Calculated properties

At the DFT (LDA) level, Sr2HgP2 (space group Cmc21) (remark: doubtful: it includes the strain energy of another functional's geometry) shows an E_form of -0.9 eV per atom. At the DFT (PBEsol) level, the (11-20) surface of Ca3N2 (space group P-3m1) (5.8 Å film) shows a CBM depth below vacuum of 2.4 eV. According to HLE17, a (1 0 0) slab of ordered GaP0.2Sb0.8 (space group Imm2, no. 44) (slab thickness = 4.2 Å) has a CBM depth below vacuum of 4.6 eV. According to hybrid DFT (HSE06), the V(N) (q = 0) defect (next to 4 Al) in GaAl2N3 (gallium aluminum nitride) (space group I-4m2, no. 119) (supercell of 54 atoms) has a calculated widest gap in the density of states around E_F of 2.957 eV, a calculated occupied-unoccupied gap of 0.000 eV, a net spin magnetic moment per cell of 1 μ_B and a largest on-site spin moment of 0.028 μ_B. Experiment gives GaAl2N3 (alloy, P63mc) a band gap of 4.87 eV (film, optical transmittance and reflectance).